Calculated properties

| Compound | Space group | System | Functional | Result | measured |
|---|---|---|---|---|---|
| Fe22Ti2TbEr | Cm | - | DFT-PBE | lattice constant a 11.96 Å; lattice constant b 4.710 Å; lattice constant c 11.96 Å; β of the conventional cell 90.60 ° | - |
| CrTaS4 | P-6m2 | at 0.5 GPa | rev-vdW-DF2 | lattice constant a 3.187 Å; lattice constant c 11.95 Å; density 5.707 g/cm³; mean distance to the nearest neighbour 2.387 Å; shortest distance from Cr to its first shell of neighbours 2.328 Å; longest distance from Cr to its first shell of neighbours 2.328 Å | - |
| SnIn5 | R32 | - | DFT-PBEsol | lattice constant a 5.803 Å; lattice constant c 15.98 Å; density 7.406 g/cm³; mean distance to the nearest neighbour 3.267 Å; shortest distance from In to its first shell of neighbours 3.261 Å; longest distance from In to its first shell of neighbours 3.359 Å | - |
| AlScBi2O6 | P4/mmm | - | DFT-PBEsol | lattice constant a 3.922 Å; lattice constant c 7.700 Å; density 8.216 g/cm³; mean distance to the nearest neighbour 2.061 Å | - |
| Ba2TiSnO6 | P4/mmm | +3% uniaxial strain along [001] | DFT-PBE | lattice constant a 5.752 Å; lattice constant c 4.243 Å; density 6.354 g/cm³; mean distance to the nearest neighbour 2.197 Å; shortest distance from Ba to its first shell of neighbours 2.876 Å; longest distance from Ba to its first shell of neighbours 2.939 Å | - |
| Mg2LiNi3In2 | P-4m2 | - | DFT-PBE | lattice constant a 4.422 Å; lattice constant c 6.269 Å; density 6.250 g/cm³; mean distance to the nearest neighbour 2.693 Å | - |
| WTaS2Se2 | P3m1 | - | PBE+D3(BJ) | lattice constant a 3.288 Å; lattice constant c 12.34 Å; density 8.431 g/cm³; mean distance to the nearest neighbour 2.480 Å; shortest distance from S to its first shell of neighbours 2.426 Å; longest distance from S to its first shell of neighbours 2.452 Å | - |
| RuSrO3 | Pnma | - | DFT-PBEsol | lattice constant a 5.499 Å; lattice constant b 7.797 Å; lattice constant c 5.533 Å; density 6.626 g/cm³; mean distance to the nearest neighbour 2.074 Å; shortest distance from O to its first shell of neighbours 1.980 Å | a = 5.537, b = 7.852, c = 5.573 Å (300 K, neutron powder diffraction, on the paper's own axes), density = 6.484 g/cm³ (orthorhombic) |